[PET-OMat-S (machine-learned potential)] ordered Sn0.5Si0.125Ge0.375 in P3m1: mean atomic volume = 29 A^3/atom
[PET-OMat-S+D3(BJ) (machine-learned potential)] Rb2Pd3Se4 in Fddd, +0.5% uniaxial deformation along [010]: mean atomic volume = 26 A^3/atom
[rigid-ion Morse (force field)] Sn2SiGeO8 in Pmmm, +1% biaxial strain in the (001) plane: mean atomic volume = 11 A^3/atom
[DFT-PBE] BaPbTi2O6 in P4mm: mean atomic volume = 14 A^3/atom
[PET-OMAD-S (machine-learned potential)] SnSi7 in P-43m, +1% biaxial strain in the (001) plane: mean atomic volume = 22 A^3/atom
[PBE+D3(BJ)] ordered GeS0.25Se1.75 in Pm: mean atomic volume = 22 A^3/atom
[DFT (LDA)] hexagonal BN, biaxially strained by -2% in the (0001) plane: mean atomic volume = 8 A^3/atom [lab value: unstrained BN (P63/mmc): volume = 9.04 Å³/atom (diffraction)]
[PET-OMat-S (machine-learned potential)] YScTaNbO8 in P2: mean atomic volume = 13 A^3/atom
[non-SCC DFTB (tight binding)] SiO2 in C2, at 2.5 GPa: mean atomic volume = 15 A^3/atom [lab value: SiO2 (P3121) at ambient pressure: volume = 12.58 Å³/atom (diffraction)]
[PET-MAD-S 1.6 (machine-learned potential)] AgCu2Al in R-3m, P = 8 GPa: mean atomic volume = 13 A^3/atom
[optB88-vdW] B2 AlRu in Pm-3m: mean atomic volume = 14 A^3/atom [lab value: volume = 13.39 Å³/atom (diffraction)]
[DFT-PBE] ZrWTi2Si4 in Pmm2: mean atomic volume = 16 A^3/atom
[DFT-PBE] YPb3 in Pm-3m: mean atomic volume = 29 A^3/atom [lab value: volume = 28.05 Å³/atom (diffraction)]
[PET-OMat-S (machine-learned potential)] ordered Hf0.5Zr0.5O2 in P-4m2, P = 4 GPa: mean atomic volume = 11 A^3/atom
[DFT-PBEsol] ordered Si0.5Ge0.5 in Imm2: mean atomic volume = 21 A^3/atom
[DFT-PBEsol] ordered Ge0.5Si0.5O2 in P2_1, +1.6% uniaxial deformation along [001]: mean atomic volume = 15 A^3/atom